{"compound": "Mg2Pt", "space_group": "Fm-3m, cubic", "method": "MACE-MPA-0 (machine-learned potential)", "volume [Å³/atom]": 20.4}
{"compound": "nitinol (TiNi)", "space_group": "P4/nmm, tetragonal", "system": "under 7.5 GPa pressure", "method": "PBE", "density of states within about 0.2 eV of the Fermi level [states/eV per atom]": 1.107, "mean Fermi velocity [10⁵ m/s]": 2.389}
{"compound": "MoTi", "space_group": "Cmmm, orthorhombic", "method": "LDA", "density of states within about 0.2 eV of the Fermi level [states/eV per atom]": 1.182, "mean Fermi velocity [10⁵ m/s]": 4.503}
{"compound": "ordered Hg0.5Zn0.5Te", "space_group": "R3m, rhombohedral", "method": "PBEsol", "density [g/cm³]": 6.977, "mean distance to the nearest neighbour [Å]": 2.675, "lattice constant a [Å]": 4.438, "lattice constant c [Å]": 21.82, "shortest distance from Hg to another atom [Å]": 2.782}
{"compound": "In2AgKS4", "space_group": "I-4, tetragonal", "method": "LDA", "mean electron effective mass [m_e]": 0.15}
{"compound": "Ni3Pt", "space_group": "Pmmm, orthorhombic", "system": "+2.4% strain along [010], no Poisson relaxation", "method": "LDA", "density of states within about 0.2 eV of the Fermi level [states/eV per atom]": 1.710, "spin polarisation near the Fermi level [%]": -65.48, "largest spin moment on one atom [μB]": 0.675}
{"compound": "PtFeGe2", "space_group": "P21, monoclinic", "system": "-1.2% isotropic strain within the (001) plane", "method": "PBE", "lattice constant a [Å]": 4.733, "lattice constant b [Å]": 4.653, "lattice constant c [Å]": 5.420, "density [g/cm³]": 11.03, "mean distance to the nearest neighbour [Å]": 2.450, "shortest distance from Fe to its first shell of neighbours [Å]": 2.427}
{"compound": "Cs2OsBr6", "space_group": "Fm-3m", "method": "PBEsol", "density [g/cm³]": 5.280, "mean distance to the nearest neighbour [Å]": 2.760, "lattice constant a [Å]": 10.56, "mean distance from the Cs site to its 12 nearest neighbours [Å]": 3.736, "experiment": "a = 10.646 Å (single crystal, 250 K, single-crystal X-ray diffraction)"}
{"compound": "Nb3Ti2N5", "space_group": "C2/m, monoclinic", "system": "+2% axial strain in the [100] direction", "method": "r2SCAN", "lattice constant a [Å]": 10.50, "lattice constant b [Å]": 3.027, "lattice constant c [Å]": 7.488, "density [g/cm³]": 7.163, "mean distance to the nearest neighbour [Å]": 2.143, "shortest distance from Nb to its first shell of neighbours [Å]": 2.199}
{"compound": "M-yttrium tantalate", "space_group": "C2/c, monoclinic", "method": "PBEsol", "energy relative to the P-4m2 structure [meV/atom]": -201.8}
{"compound": "TiMoHfN3", "space_group": "P3m1, trigonal", "method": "PET-OMat-S (machine-learned potential)", "shear modulus (Hill average) [GPa]": 85.27, "Young's modulus (Hill average) [GPa]": 229.7, "elastic constant C11 [GPa]": 323.9, "elastic constant C12 [GPa]": 172.8, "elastic constant C13 [GPa]": 233.6, "elastic constant C33 [GPa]": 356.9}
{"compound": "ZrW3N4", "space_group": "P3m1, trigonal", "method": "PET-OMat-S (machine-learned potential)", "shear modulus (Hill average) [GPa]": 44.17, "Young's modulus (Hill average) [GPa]": 124.9, "elastic constant C11 [GPa]": 268.6, "elastic constant C12 [GPa]": 188.4, "elastic constant C13 [GPa]": 220.2, "elastic constant C33 [GPa]": 485.5}